Simulation summary

[rev-vdW-DF2] GeS2Sb2Te2 in R3m: mean atomic volume = 27.0 Å^3/atom
[vdW-DF-cx] α-tin(II) oxide: mean atomic volume = 17.9 Å^3/atom; vs measured: volume = 17.46 Å³/atom (diffraction)
[rVV10] Nb4CN3 in Pm-3m: mean atomic volume = 11.4 Å^3/atom
[LDA] NaCl-type tin(II) selenide: mean atomic volume = 25.5 Å^3/atom; vs measured: volume = 27.27 Å³/atom (diffraction)
[MACE-MPA-0 (machine-learned potential)] Zn2Sn2GeO8 in C2/m: mean atomic volume = 13.6 Å^3/atom
[SevenNet-l3i5 (machine-learned potential)] GaPO4 (gallium(III) phosphate) in I-4: mean atomic volume = 15.6 Å^3/atom; vs measured: GaPO4 (P3121): volume = 12.60 Å³/atom (173 K, diffraction)
[GGA-PBEsol] AlGa3In2N10Sc4 in Cm: mean atomic volume = 10.6 Å^3/atom
[r²SCAN] Ba2AlTaO6 (barium aluminum tantalate) in Fm-3m: mean atomic volume = 12.7 Å^3/atom
[PET-MAD-S 1.6+D3(BJ) (machine-learned potential)] ordered GaTe0.5Se0.5 in R3m: mean atomic volume = 27.1 Å^3/atom
[SevenNet-0+D3(BJ) (machine-learned potential)] ordered Ge0.5Si0.5O2 in P21: mean atomic volume = 14.2 Å^3/atom
[r²SCAN] C5Nb2TaW3 in Cm: mean atomic volume = 11.7 Å^3/atom
[GGA-PBEsol] NiPt5Si3 in Amm2: mean atomic volume = 13.9 Å^3/atom
[GGA-PBEsol] Al2CoNi in P4/mmm: mean atomic volume = 11.5 Å^3/atom
[GGA-PBEsol] AuCuSb2 in P-3m1: mean atomic volume = 20.9 Å^3/atom
[GGA-PBEsol] Br2Cl3Cs3IRb3 in Cmm2: mean atomic volume = 35.1 Å^3/atom
[rev-vdW-DF2] S6ScTa in Pm: mean atomic volume = 19.4 Å^3/atom
[GGA-PBE] rock salt indium mononitride: mean atomic volume = 13.0 Å^3/atom; vs measured: InN (P63mc): volume = 15.39 Å³/atom (diffraction)
[r²SCAN] ILa5Sn3 in P63/mcm: mean atomic volume = 33.0 Å^3/atom; vs measured: volume = 31.45 Å³/atom (diffraction)
[MACE-MPA-0 (machine-learned potential)] GeLiNaO6Te in R3: mean atomic volume = 12.5 Å^3/atom
[r²SCAN] B2 BeNi: mean atomic volume = 8.7 Å^3/atom
[MACE-MPA-0 (machine-learned potential)] Ni2PdPtRu2Si3 in Amm2: mean atomic volume = 12.9 Å^3/atom
[GGA-PBEsol] Li9BiSb2 in Immm: mean atomic volume = 17.5 Å^3/atom
[MACE-MPA-0 (machine-learned potential)] CoPtSi4 in P4/mmm: mean atomic volume = 14.6 Å^3/atom
[MACE-MPA-0 (machine-learned potential)] γ-molybdenum monocarbide: mean atomic volume = 10.3 Å^3/atom
[PET-MAD-S 1.6 (machine-learned potential)] CuSc in R-3m: mean atomic volume = 17.1 Å^3/atom; vs measured: CuSc (Pm-3m): volume = 17.26 Å³/atom (diffraction)
[PET-OMAD-S (machine-learned potential)] wurtzite cadmium(II) selenide in P63mc: mean atomic volume = 28.2 Å^3/atom; vs measured: volume = 28.05 Å³/atom (diffraction)
[GGA-PBE] ZrHfTi2O8 in P2: mean atomic volume = 13.0 Å^3/atom
[PW91] cubic SrTiO3 in Pm-3m: mean atomic volume = 12.2 Å^3/atom; vs measured: volume = 11.85 Å³/atom (diffraction)
[GGA-PBEsol] MoSi2-type Al2Fe in I4/mmm: mean atomic volume = 12.6 Å^3/atom
[r²SCAN] Al6O in R-3m: mean atomic volume = 21.5 Å^3/atom
[GGA-PBEsol] CN2Nb3 in Amm2: mean atomic volume = 11.5 Å^3/atom
[GGA-PBEsol] Cd8S7SeTe4Zn4 in P1: mean atomic volume = 25.9 Å^3/atom